Calculated properties

Experiment gives Bi2Te3 (R-3m) an ionisation energy of 5.3 eV (photoemission threshold). Calculations on a sheet of Bi2Te3 (space group R-3m) (1 layer) with optB86b-vdW yield an ionization potential of 5.52 eV.
As measured, Mg0.25Zn0.75O (alloy, wurtzite, P63mc) has a band gap of 3.8 eV (film, 300 K, optical absorption). Calculations on the ordered Mg0.25Zn0.75O (0 1 0) surface (space group Amm2) (7.9 Å film) with PBE+D3(BJ) (remark: doubtful: the gap is so narrow that the bands may be crossed or inverted) yield a theoretical smallest direct gap of 0.082 eV.
Calculations on TaCr4NbC6 (space group Pmmm) with PET-OMat-S (machine-learned potential) yield a highest zone-centre vibration of the computed cell of 654.8 cm⁻¹.
Calculations on the MgCd2ZnTe4 (0 1 0) surface (space group Cm) (11.5 Å film) with PW91 yield an electron affinity of 3.85 eV.
Calculations on Pb substituting for Sb in La4Sb3 (space group I-43d) (16.7% Pb) with DFT (PBE) (remark: doubtful) yield a density of states within about 0.4 eV of the Fermi level of 0.831 states/eV per atom.
With DFT (LDA), we obtain for the ordered In0.5Ga0.5N (0 1 0) surface (space group R-3m) (9.5 Å film) a work function of 5.06 eV.
With DFT (PBE), we obtain for the PdNiSi2 (0 1 0) surface (space group P2_1/m) (5.1 Å film) a work function of 4.55 eV.
With DFT (PBEsol), we obtain for a two-dimensional (2D) nanosheet of In2AlGa3Se4S2 (remark: doubtful) an electron affinity of 3.91 eV.
Calculations on Cd on the In site (next to 1 In and 3 Se) in ordered InSe0.5S0.5 (space group P-6m2) (1 in 16) with PBE+D4 (remark: doubtful: the moment doesn't fit the electron count, so bands are partly filled on this k-mesh) yield a net spin moment of the cell of 0.527 μB and a largest spin moment on one atom of 0.029 μB.
Calculations on Zr2CoNiIn (space group Cmmm) with DFT (PBEsol) yield a density of states within about 0.4 eV of the Fermi level of 0.713 states/eV per atom.
With DFT (r2SCAN), we obtain for Sn9Si (space group Cm) a density of states within about 0.4 eV of the Fermi level of 0.061 states/eV per atom.
With DFT (PBEsol), we obtain for ordered InP0.5As0.5 (space group P-4m2) a volume of 27.3 Å³ per atom.